{"compound": "ordered Hf1.5Ti0.5CS", "space_group": "#164", "system": "-1.2% biaxial strain in the (0001) plane", "method": "r2SCAN", "computed band gap [eV]": 0.00}
{"compound": "Sn2PbSi5", "space_group": "Cmm2", "method": "r2SCAN", "density of states within about 0.2 eV of the Fermi energy [states/eV per atom]": 0.047}
{"compound": "Al6BP7", "space_group": "R3m", "method": "HSE06", "computed band gap [eV]": 1.91}
{"compound": "Sc3SbIn2F14", "space_group": "Imm2", "system": "at 5 GPa", "method": "r2SCAN", "reciprocal of the direction-averaged inverse hole effective mass [mₑ]": 1.794}
{"compound": "Mg2Pb3S3Se2", "space_group": "Imm2", "system": "at 2 GPa", "method": "r2SCAN", "volume [Å3/atom]": 23.6}
{"compound": "Fe3Sn", "space_group": "P63/mmc", "system": "+1% uniaxial strain along [1-100]", "method": "PBEsol", "lattice constant a [Å]": 5.387, "c lattice constant [Å]": 4.243, "volumetric mass density [g cm⁻³]": 8.975, "nearest-neighbor distance averaged over all atoms [Å]": 2.496, "shortest Sn–neighbor distance in the first coordination shell [Å]": 2.671, "longest Sn–X distance (X = first-shell neighbor) [Å]": 2.714, "experimental value": "unstrained Fe3Sn (P63/mmc): a = 5.463, c = 4.355 Å (powder X-ray diffraction)"}
{"compound": "Mg6TiO8", "space_group": "#225", "system": "+1% uniaxial strain along [001]", "method": "HSE06", "remark": "doubtful", "electron effective mass m* [mₑ]": 2.81}
{"compound": "C12H10Cl2ZnN2O4", "space_group": "#2", "method": "LDA", "computed band gap [eV]": 2.14}